Formula, Symmetry, System, measured, Theory, V/N [Å^3/atom]
Pt₃Fe₅, #229, -, -, DFT-PBEsol, 13.3
Mg₄CaBaAs₄, #10, -, -, LAK, 25.7
FeLi₃B₃O₇, #2, -, -, PBE+U, 10.0
InSc₅N₆, #12, biaxially strained by -0.8% in the (001) plane, -, DFT-PBE, 11.7
AlGa₂ScN₄, #99, -, -, DFT-PBE, 10.0
Pb4SSeTe2, R3m, +2% biaxial strain in the (0001) plane, -, GFN1-xTB (tight binding), 27.4
NbBa₂ScO₆, #123, biaxially strained by +4.5% in the (001) plane, -, PET-MAD-S 1.6 (machine-learned potential), 14.9
SnZrS2, R-3m, at 1 GPa, -, DFT (LDA), 20.8
Al₂NiNb, #119, -, -, DFT-PBE, 14.8
cuprite (Cu₂O), -, biaxially strained by +2.4% in the (110) plane, unstrained Cu2O (Pn-3m): volume 12.97 Å³/atom (diffraction), DFT-PBEsol, 12.7
Ti2NbN3, P-3m1, -0.5% biaxial strain in the (0001) plane, -, PET-OMat-S (machine-learned potential), 10.0
PdRh, #166, -, -, DFT-PBEsol, 14.1
Cd₄MgO₅, #8, -, -, PET-OMAD-S+D3(BJ) (machine-learned potential), 14.9
Zn2Cd3Sn3O8, P4mm, -, -, PBE+D3(BJ), 16.1
SiSn, #194, -, -, DFT-PBEsol, 21.9
cubic pyrochlore Y₂Ge₂O₇, -, uniaxial strain ε = +1.2% along [111], unstrained Y2Ge2O7 (P41212): volume 13.02 Å³/atom (diffraction), PET-MAD-S 1.6 (machine-learned potential), 11.1
rock salt AlP, -, -, -, DFT-PBEsol, 16.0
NiCrSe₂, #164, at 5 GPa, -, PET-OMat-S (machine-learned potential), 15.8
NiCoFe₂B₄, #6, biaxially strained by -2% in the (001) plane, -, DFT-PBE, 7.8
ZrNbC₂, #123, -, -, DFT (LDA), 11.5
NbTaLiNaO₆, #146, uniaxial strain ε = +1.2% along [0001], -, MACE-MPA-0+D3(BJ) (machine-learned potential), 12.2
TaCl2Br2, Cm, at 3 GPa, -, PBE+D3(BJ), 23.8
PbSi₄CGe₄, #160, -, -, MACE-MPA-0 (machine-learned potential), 21.6
yavapaiite-type BaGeP₂O₈, -, uniaxial strain ε = -3% along [100], "unstrained BaGeP2O8 (C2/m): volume 12.95 Å³/atom (293 K, diffraction)", DFT-PBEsol, 12.8